Simulation summary

* HfZrGe2O8 (space group I-4), +1% biaxial strain in the (001) plane: DFT-PBE unit-cell edge length a 4.948 Å, cell length c 10.56 Å, mass density 6.976 g/cm^3, mean distance to the closest neighbouring atom 1.863 Å, shortest Zr nearest-neighbour distance 2.169 Å, maximum first-shell bond length around zirconium 2.287 Å
* GaSBr, sheet, on the lattice of CrSBr: DFT-PBEsol mean distance to the closest neighbouring atom 2.424 Å, vertical height h between the lowest and highest atoms 5.808 Å, average of the 6 shortest interatomic distances from the Ga site 2.449 Å
* Janus SnSSe (space group P3m1), +3.6% uniaxial strain along [11-20]: PBE+D3(BJ) average lateral strain -1.184 %
* Mo2CoNiSi2 (space group R-3m), +1.5% strain applied along the [11-20] axis: DFT-PBEsol cell length c 18.65 Å, mass density 7.079 g/cm^3, mean distance to the closest neighbouring atom 2.369 Å, shortest Ni nearest-neighbour distance 2.360 Å, maximum first-shell bond length around nickel 2.422 Å, average lateral strain -0.568 %
* rhombohedral InSe, (0001) biaxial strain, ε = -0.5%: PET-MAD-S 1.6+D3(BJ) (machine-learned potential) (remark: without LO-TO splitting) highest phonon wavenumber at q = 0 (without LO–TO splitting) 236 cm^-1 [observed: unstrained InSe (gamma (layered), R3m): highest zone-centre phonon 227 cm⁻¹ (Raman)]
* Ga2NP (space group P3m1), lattice fixed to that of Al2NP: PET-OMAD-S (machine-learned potential) bulk modulus K 125 GPa
* ordered W0.5Mo1.5N (space group C2/m), (010) biaxial strain, ε = +2%: SevenNet-l3i5 (machine-learned potential) strain-induced change in total energy 10.70 meV atom⁻¹, average of the two in-plane principal stresses (tension taken as positive) 6.568 GPa
* IrCo3GeSi3 (space group Pm): DFT-PBEsol formation energy from the elements -0.55 eV atom⁻¹
* Cd2SeTe (space group P3m1): r2SCAN+rVV10+SOC mean atomic volume 31.4 Å³/atom
* B2 MgAg (space group Pm-3m): LAK mean density of states in a window of roughly ±0.2 eV centred on E_F 0.277 states/eV per atom, Fermi-surface average of v_F 13.21 10⁵ m/s
* InP (space group P63mc), lattice fixed to that of InAs: DFT-PBEsol (remark: without LO-TO splitting) highest phonon wavenumber at q = 0 (without LO–TO splitting) 282 cm^-1 [observed: unstrained InP (zinc blende, F-43m): highest zone-centre phonon 302 cm⁻¹ (confocal micro-Raman)]
* In3PBi2 (space group P3m1): DFT-PBEsol elastic stiffness coefficient c44 14.64 GPa, Poisson's ratio (Hill) 0.331, polycrystalline longitudinal elastic wave velocity v_l 3.089 km/s, transverse sound velocity v_t of the polycrystalline aggregate 1.554 km/s, Debye temperature (elastic) 161.1 K